According to rSCAN, δ-TiH2 in Fm-3m has a V/N of 7.1 Å3/atom. Measurements on TiH2 (Fm-3m) find a volume of 7.42 Å³/atom (diffraction).

According to GGA-PBEsol, Sr3NCl3 in Pm-3m has a V/N of 25.9 Å3/atom.

According to PET-OMAD-S (machine-learned potential), Hg2GeSe4 in No. 42 has a V/N of 27.7 Å3/atom. When Hg2GeSe4 (I-4) is measured, the volume is 25.87 Å³/atom (150 K, diffraction).

According to r²SCAN, wurtzite CdS in No. 186 has a V/N of 25.3 Å3/atom. Experiment gives CdS (P63mc) a volume of 25.12 Å³/atom (diffraction).

At the GGA-PBEsol level, SnGe2SiO8 in C2/m (+0.5% uniaxial strain along [001]) shows a V/N of 9.7 Å3/atom.

According to GGA-PBE, Al3In3N5P in No. 156 has a V/N of 14.5 Å3/atom.

According to GGA-PBE, ferroelectric NbLiO3 in No. 161 (+1.2% [0001] uniaxial strain) has a V/N of 10.9 Å3/atom. Measurements on unstrained NbLiO3 (R3c) find a volume of 10.63 Å³/atom (293 K, diffraction).

At the GGA-PBEsol level, cubic PbBaO3 shows a V/N of 15.8 Å3/atom. In the lab, PbBaO3 (C2/m) shows a volume of 15.47 Å³/atom (diffraction).

At the TPSS level, TiMoGe in P3m1 shows a V/N of 16.4 Å3/atom.

At the MACE-MPA-0 (machine-learned potential) level, the lanthanum scandium aluminum oxide La2ScAlO6 in No. 123 (4.5 GPa) shows a V/N of 12.0 Å3/atom.

At the GGA-PBEsol level, L10 PtCo shows a V/N of 13.0 Å3/atom. Measurements on it find a volume of 13.34 Å³/atom (diffraction).

According to DFT-LDA, ZnSiN2 in P3m1 (at 6 GPa) has a V/N of 9.9 Å3/atom.

At the PBE+D3 level, the gallium aluminum nitride GaAlN2 in No. 156 (biaxial ε∥ = -1%, (0001) plane) shows a V/N of 10.9 Å3/atom.

At the rigid-ion Morse (force field) level, ZrSi2O6 in No. 21 (2 GPa) shows a V/N of 17.4 Å3/atom.

At the r²SCAN level, intermetallic SrMg3 in No. 194 (biaxial ε∥ = +1.5%, (0001) plane) shows a V/N of 30.8 Å3/atom.

At the GGA-PBEsol level, Cr2HF in No. 115 (1.5 GPa) (remark: not the ground state) shows a V/N of 10.0 Å3/atom.

At the MACE-MPA-0 (machine-learned potential) level, HfTi3Si4 in Pmn21 (Pmn21 order with 20% unlike pairs) shows a V/N of 15.3 Å3/atom.

At the PET-OMat-S (machine-learned potential) level, the barium aluminum hafnium oxide BaAl2HfO6 in No. 123 shows a V/N of 10.7 Å3/atom.

At the GGA-PBE level, TiGeO4 in No. 113 (biaxial ε∥ = -0.75%, (001) plane) shows a V/N of 10.1 Å3/atom.

At the GGA-PBEsol level, La2FeAlO6 in R-3 (-1.2% uniaxial strain along [1-100]) (remark: doubtful: the run may have ended in a false, metastable or unconverged electronic or spin state) shows a V/N of 10.8 Å3/atom.

According to MACE-MPA-0 (machine-learned potential), beta-MnO2 in P42/mnm (remark: not the ground state) has a V/N of 9.8 Å3/atom. Experimentally, MnO2 (P42/mnm) has a volume of 9.26 Å³/atom (diffraction).

At the r²SCAN level, GaCaGeH in No. 156 shows a V/N of 17.6 Å3/atom. When it is measured, the volume is 17.90 Å³/atom (diffraction).

According to MACE-MPA-0 (machine-learned potential), the cobalt copper silicide CoCuSi2 in No. 31 has a V/N of 12.5 Å3/atom.

According to PET-OMat-S (machine-learned potential), Cu4CoIrMoW in No. 38 has a V/N of 13.2 Å3/atom.

At the PET-OMat-S (machine-learned potential) level, GeSi5N8 in No. 6 (+2% [010] uniaxial strain) shows a V/N of 11.1 Å3/atom.

At the PET-OMat-S (machine-learned potential) level, the hafnium zirconium oxide HfZrO4 in No. 65 shows a V/N of 12.9 Å3/atom.

According to PET-OMat-S (machine-learned potential), intermetallic MnLi in No. 221 has a V/N of 14.6 Å3/atom.

At the DFT-LDA level, the hafnium titanium silicide HfTiSi2 in No. 26 (biaxial ε∥ = +3%, (001) plane) shows a V/N of 15.9 Å3/atom.

At the GGA-PBEsol level, intermetallic PtNiCu2 in No. 160 (biaxial ε∥ = +1%, (10-10) plane) shows a V/N of 12.4 Å3/atom.

At the r²SCAN level, WMo2C3 in P-6m2 shows a V/N of 10.4 Å3/atom.

At the SevenNet-0 (machine-learned potential) level, Sr2TiPbO6 in Fm-3m shows a V/N of 13.8 Å3/atom.

At the GGA-PBEsol level, the indium aluminum nitride In3AlN4 in No. 6 (biaxial ε∥ = -0.75%, (100) plane) shows a V/N of 13.9 Å3/atom.